First-principles data

1. PbSnSeTe (space group R3m): PBEsol+SOC volume 30 Å³/atom
2. calcium oxide (CaO): r²SCAN lattice constant a 4.809 Å, density 3.349 g/cm³, mean distance to the nearest neighbour 2.405 Å, shortest distance from Ca to another atom 2.405 Å; vs experiment: a = 4.81 Å (powder, X-ray diffraction), density 3.4 g/cm³ (cubic, 293 K)